{"formula": "stannic selenide (SnSe2)", "case": "sheet", "xc": "PBEsol", "calculated min. direct gap [eV]": 1.057}
{"formula": "Ca2TiTeO6", "sg": "C2/m", "xc": "PBEsol", "calculated min. direct gap [eV]": 1.203}
{"formula": "SnHfS4", "sg": "P-3m1", "xc": "optB88-vdW", "calculated min. direct gap [eV]": 1.621}
{"formula": "LuLaF6", "sg": "P2/m", "case": "on the lattice of YLuF6", "xc": "HSE06", "calculated min. direct gap [eV]": 9.154}
{"formula": "cubic sodium tetraselenoantimonate", "xc": "HSE03", "calculated min. direct gap [eV]": 1.627}
{"formula": "ordered Hf0.25Ti0.25Zr0.5O2", "sg": "I-42m", "case": "-0.75% uniaxial strain along [001]", "xc": "PBE", "calculated min. direct gap [eV]": 3.505}
{"formula": "Ge3SnO8", "sg": "P2/m", "xc": "AM05", "calculated min. direct gap [eV]": 1.311}
{"formula": "Ga2AlN3", "sg": "P3m1", "measured": "Ga2AlN3 (alloy, P63mc): band gap = 4.09 eV (film, photoluminescence peak)", "xc": "LDA", "calculated min. direct gap [eV]": 2.646}
{"formula": "HgCdPBr", "sg": "Pmm2", "case": "+1.5% uniaxial strain along [010], other dimensions held", "xc": "PBE+D3(BJ)", "calculated min. direct gap [eV]": 1.056}
{"formula": "LuYO3", "sg": "Pm-3m", "xc": "PBEsol", "calculated min. direct gap [eV]": 0.861}
{"formula": "ordered SnS0.5Se0.5", "case": "sheet, on the lattice of Ge2SSe", "xc": "PBEsol", "calculated min. direct gap [eV]": 1.247}
{"formula": "Ta2YLuO8", "sg": "C2", "xc": "HSE03", "calculated min. direct gap [eV]": 5.591}
{"formula": "barium cadmium tantalate (Ba3CdTa2O9)", "sg": "P-3m1", "case": "+1.5% biaxial strain in the (0001) plane", "xc": "HSE06@PBE", "calculated min. direct gap [eV]": 5.276}
{"formula": "ordered Sc0.5Al0.5N", "sg": "P-6m2", "xc": "PBE", "calculated min. direct gap [eV]": 1.995}
{"formula": "trilithium bismuthide (Li3Bi)", "sg": "P63/mmc", "case": "-0.8% uniaxial strain along [0001]", "xc": "GLLB-SC", "calculated min. direct gap [eV]": 1.657}
{"formula": "Ta2SrBa3O9", "sg": "P-3m1", "case": "-1% biaxial strain in the (11-20) plane", "xc": "HSE06@PBE", "calculated min. direct gap [eV]": 5.302}